Simulation summary

MS0 gives Ir2ZnGa (space group Fm-3m) a volume of 13.3 Å³/atom.
hybrid DFT (HSE06) predicts that Zr5W (space group C2/m) has a D(E) averaged from about 0.2 eV below to about 0.2 eV above E$_F$ of 0.955 states/eV per atom.
DD-RSH-CAM predicts that chalcopyrite As$_2$SiZn (under 1.5 GPa pressure) has a calculated E$_g$ of 1.67 eV. Experiment gives As2SiZn (chalcopyrite, I-42d) at ambient pressure a band gap of 1.74 eV (300 K).
DFT (PBEsol) gives HgMg$_3$S$_2$SeTe (space group Cm, monoclinic) a compression modulus of 48 GPa.
MACE-MPA-0 (machine-learned potential) predicts that Al$_2$MgO$_6$Ti (space group R3, rhombohedral) (-3.6% [0001] uniaxial strain) (remark: without LO-TO splitting) has a highest optical phonon frequency at Γ of 718 1/cm.
PET-OMat-S (machine-learned potential) gives CuPdRhZr (space group Pmmm, orthorhombic) a wavenumber of the lowest-lying optical phonon at the Brillouin zone centre (negative if imaginary) of 137.1 1/cm.
HSE12s gives BaRh$_2$Sn (space group R$\bar{3}$m, rhombohedral) (-1.5% [0001] uniaxial strain) a volume of 24.1 Å³/atom.
r2SCAN+D3(BJ)-ATM+SOC predicts that Al$_2$AsGaIn$_2$Sb$_4$ (space group Imm2, orthorhombic) has a direction-averaged hole mass m$_h$ (harmonic mean) of 0.078 m_0.
DFT (r2SCAN) gives CN$_2$Ni (space group P$\bar{6}$m2, hexagonal) (under 4 GPa pressure) a maximum zone-centre vibrational frequency of the computational cell of 2223 1/cm and a maximum site-projected spin moment of 1.527 Bohr magnetons.
PET-OMat-S (machine-learned potential) gives RuSn$_2$ (space group I4/mcm, tetragonal) (+0.8% (100) biaxial strain) a volume of 20.3 Å³/atom. Measurements on unstrained RuSn2 (I4/mcm) find a volume of 19.37 Å³/atom (diffraction).
hybrid DFT (HSE06) predicts that MgTaIr2 (space group Pmmm) has an E$_{form}$ of -0.70 eV per atom.
DFT (r2SCAN) gives Al$_2$Ga$_3$P$_4$Sb (space group R3m, rhombohedral) a D$_{calc}$ of 3.850 g/cm³, a mean nearest-neighbor separation of 2.387 Å, a unit cell dimension a of 3.956 Å, a length of lattice vector c of 48.57 Å and a mean first-shell distance ⟨R⟩ for the Ga site of 2.421 Å.